First-principles data

Experimentally, Ga2Se3 (phase not stated) has a formation enthalpy of -406 kJ/mol (298 K, emf cell). At the r2SCAN0 level, monoclinic Ga2Se3 shows a formation energy of -0.78 eV/atom.
Measurements on GaZr2 (I4/mcm) find a formation enthalpy of -160.2 kJ/mol, or -0.5535 eV/atom (powder, high-temperature direct synthesis calorimetry). According to PET-OMATPES (a learned potential that was trained on r2SCAN), at its own relaxed structure and not DFT's, GaZr2 [I4/mcm] has a formation energy of -0.53 eV/atom.
At the DFT (r2SCAN) level, Pb3BiP3O12 [Cc] shows a formation energy of -2.08 eV/atom.
At the HSE06, corrected for spin-orbit coupling level, A15 IrCr3 shows a formation energy of 0.09 eV/atom.
At the B3LYP level, YNaTe4O10 [P42/nbc] shows a formation energy of -1.62 eV/atom.
As measured, AgSc (Pm-3m) has a formation enthalpy of -52.5 kJ/mol. According to HSEsol, CsCl-type AgSc has a formation energy of -0.29 eV/atom.
At the rVV10 level, HgCdSBr [Cmmm] shows a formation energy of -0.27 eV/atom.
In experiments on Al2Zr (P63/mmc), the formation enthalpy is -169 kJ/mol (give or take 0.023, at 298 K, by solution calorimetry). According to PBE0, hexagonal Laves phase Al2Zr has a formation energy of -0.64 eV/atom.
Measurements on Al3Hf (I4/mmm) find a formation enthalpy of -148 kJ/mol (powder, 300 K, high-temperature direct drop calorimetry). At the r2SCAN+D4 level, D023 Al3Hf [I4/mmm] shows a formation energy of -0.44 eV/atom.
At the OFR2 level, MnPS3 [C2/m] shows a formation energy of -0.49 eV/atom.
As measured, SbSI (phase not stated) has a formation enthalpy of -25.4 kcal/mol (vapour pressure measurement). At the r2SCAN-L level, paraelectric SbSI shows a formation energy of -0.36 eV/atom.
According to r2SCAN+D4, trirutile CoSb2O6 has a formation energy of -1.57 eV/atom.
According to HSE06+D3, Zr5Ge3 [P63/mcm] has a formation energy of -1.00 eV/atom.
Measurements on La3Se4 (I-43d) find a formation enthalpy of -1340 kJ/mol (298 K). At the DFT (LDA) level, La3Se4 [I-43d] shows a formation energy of -2.07 eV/atom.
According to PBE+U, Fe2BP3O12 [P63/m] has a formation energy of -2.35 eV/atom.
As measured, Ga2S3 (Cc) has a formation enthalpy of -516.3 kJ/mol (298 K). According to RPBE, monoclinic Ga2S3 has a formation energy of -0.63 eV/atom.